Calculations on the (100) surface of CdZn4Se5 (I-4m2) with r2SCAN+rVV10 yield a surface formation energy of 0.53 J m⁻².
Calculations on Co3SrO6 (C2/m, no. 12) with DFT-r2SCAN (remark: the magnetic order is undecided) yield a magnetic moment of 0.10 μ_B/atom.
Calculations on Au3Fe (P4/mmm, no. 123) with DFT-r2SCAN yield a shear modulus of 21 GPa and a Young's modulus of 59 GPa.
With DFT-r2SCAN, we obtain for ZrHf7O16 (P-1, no. 2) a V/N of 11.6 Å^3/atom.
Calculations on NbSi (Pnma, no. 62) with DFT-r2SCAN yield a shear modulus of 102 GPa and a Young's modulus of 261 GPa.
Calculations on Ga2RuHf6 (P-62m, no. 189) with DFT-r2SCAN yield an ε at σ_max in tension of 6 % and an ideal strength under tension parallel to c of 4.46 GPa.
Calculations on Y4Co4Ga (C2/m) with DFT-r2SCAN yield a theoretical density of 6.21 g/cm3, an energy relative to the most stable decomposition products of 56 meV/atom, a cohesive energy (E_coh) of 4.47 eV per atom and an electronic DOS g(EF) of 0.60 per eV per atom.
Calculations on the (113) surface of FeCo5Ga2 (P4/mmm) with DFT-r2SCAN yield a surface formation energy of 2.31 J m⁻².
Calculations on orthorhombic magnesium silicon nitride with AFQMC on cohesion (with the RPA's size correction) yield a cohesive energy from auxiliary-field quantum Monte Carlo of 5.39 eV per atom and a relative correlation contribution to the cohesive energy of 37 %.
Calculations on Ca4NH5 (Immm, no. 71) with diffusion Monte Carlo on cohesion (with LDA's fixed nodes) yield a DMC cohesive energy of 3.09 eV per atom.
With a fit to the RPA's screening (on r2SCAN's bands), we obtain for Be2Ge2As3P (C2, no. 5) an inverse screening length μ of 1.24 Å⁻¹.
With r2SCAN+U, we obtain for Co2As2O5 (C2/c, no. 15) a shear modulus of 22 GPa and a Young's modulus of 56 GPa.
With the RPA on a reaction (on r2SCAN's orbitals), we obtain for InScSe2 (R-3m, no. 166) a reaction energy ΔEr for liberating Se(s) at the RPA level of 1.21 eV per Se atom.
With DFT-r2SCAN, we obtain for GaSbO4·H2O (P-1, no. 2) a theoretical density of 4.67 g/cm3, an energy relative to the most stable decomposition products of 168 meV/atom and a cohesive energy (E_coh) of 4.04 eV per atom.
Calculations on ullmannite-type IrSbSe (P213) with DFT-HSE06 yield a computed Eg of 1.91 eV.
Calculations on BaSrCu2O4 (P4/mmm) with DFT-r2SCAN yield a V/N of 14.1 Å^3/atom.
When CoO (Fm-3m) is measured, the volume is 9.71 Å³/atom (diffraction). Calculations on wurtzite cobalt(II) oxide with r2SCAN+U yield a V/N of 11.9 Å^3/atom.
With derived from the RPA on the spins' coupling (on r2SCAN+U's orbitals), we obtain for CaFe2Si4O12 (C2) an EFM − E_AFM for the lowest antiparallel configuration (RPA) of 5.3 meV per magnetic atom.
Calculations on Ni4Co4Fe (P-3m1, no. 164) with DFT-r2SCAN yield a formation enthalpy of 0.00 eV per atom.
Calculations on LiSiBO4 (I-4) (ion: Li, by: vacancy, directions: 1) with r2SCAN (on a learned potential's structures, which DFT didn't relax again where its forces were small, with any size correction from that potential's own relaxations) (remark: here with no correction for the supercell's size) yield a V_Li hopping barrier E_mig for the easiest percolating pathway of 0.83 eV.
Calculations on Ca3SbP (Pm-3m) with AFQMC on cohesion (against r2SCAN) yield an auxiliary-field quantum Monte Carlo correction to the cohesive energy of -0.18 eV per atom.
When BN (hexagonal, P63/mmc) is measured, the formation enthalpy is -254.4 kJ/mol (298 K). With DFT-r2SCAN, we obtain for rock salt boron nitride a formation enthalpy of 0.56 eV per atom.
Measurements on MgTiO3 (R-3) find a density of 3.91 g/cm³ (hexagonal). Calculations on geikielite (magnesium titanate) with DFT-r2SCAN yield a theoretical density of 3.90 g/cm3 and a cohesive energy (E_coh) of 6.22 eV per atom.
Calculations on zinc blende cadmium telluride(100) surface (F-43m, no. 216) with r2SCAN+rVV10 yield a surface formation energy of 0.44 J m⁻².